Simulation summary

WC run on Cl2 Si1 Sr3 (C2/m, #12), Se_Cl, 1 in 10 (remark: doubtful: it includes the strain energy of another functional's geometry) finished: ΔE_sub = -0.03 eV
hybrid DFT (HSE06) run on H4 Pt1 Sr1 (Immm, #71), (001) slab, 10.5 Å film finished: γ_surf = 0.23 J m⁻²
MACE-MPA-0 (machine-learned potential) run on Br1 Cl1 Li4 O1 (Cmcm, #63) finished: formation energy per atom = -1.84 eV per atom
hybrid DFT (HSE06) run on monoclinic Pt3Si, (110) slab, 4.5 Å film finished: density of states within about 0.2 eV of the Fermi energy = 0.346 states/eV per atom
DFT (r2SCAN) run on Sc5AsTe5 (C2/m), neutral Te-on-Sc antisite (site 1 of 3), 33-atom cell, from the pure elements finished: formation enthalpy = 3.57 eV
PET-OMAD-S (machine-learned potential) run on ordered InP0.5Sb0.5 (P3m1, #156), Ge_P, 1 in 9 finished: ΔE_sub = 0.70 eV
r2SCAN+SOC run on Ti2Ru (I4/mmm), V substituting for Ti, 1 in 18 finished: density of states within about 0.4 eV of the Fermi energy = 0.902 states/eV per atom
r2SCAN+SOC run on Ir1 Rh1 W1 (P2_1/m, #11), (010) slab, 6.5 Å film (remark: doubtful: it includes the strain energy of another functional's geometry) finished: γ_surf = 2.79 J m⁻²
DFT-LDA run on cinnabar-type mercuric selenide, Cu_Hg, 1 in 12 finished: calculated maximum gap around the Fermi energy = 0.505 eV, calculated energy gap between occupied and unoccupied states = 0.000 eV; vs expt.: undoped HgSe (F-43m): band gap = 0.0 eV (zero-gap material)
DFT (r2SCAN) run on yttrium sesquitelluride (Fddd, #70) finished: formation energy per atom = -1.71 eV per atom
GLLB-SC run on rock-salt AgBr (Fm-3m), (001) surface, 14.2 Å film finished: calculated minimum direct band gap = 3.330 eV; vs expt.: bulk AgBr (phase not stated): smallest direct gap = 4.44 eV (4.2 K, exciton peak plus binding energy, optical absorption)
MACE-MPA-0 (machine-learned potential) run on In3 Mg2 Ni3 (P6_3/mcm, #193), neutral H_i, 32-atom cell, from the pure elements finished: formation enthalpy = -0.11 eV
PBEsol+SOC run on fergusonite gadolinium tantalate (C2/c, #15), Re_Ta, 25% Re (remark: doubtful) finished: total spin magnetic moment of the cell = 29.72 μB, maximum site-projected spin moment = 6.758 μB, magnitude of the largest atomic orbital magnetic moment = 0.115 μB
DFT (PBEsol) run on NiSn (P6/mmm) finished: mean atomic volume = 16.8 Å3/atom; vs expt.: NiSn (P63/mmc): volume = 18.18 Å³/atom (diffraction)
hybrid DFT (HSE06) run on ordered Hf0.25Ti0.75Si (Pmc2_1, #26) finished: calculated band-gap energy = 0.00 eV
DFT-LDA run on Ag2 Ge1 Hg1 S1 Se3 (Cm, #8), (010) slab, 16.6 Å film (remark: doubtful: it includes the strain energy of another functional's geometry) finished: γ_surf = 0.47 J m⁻²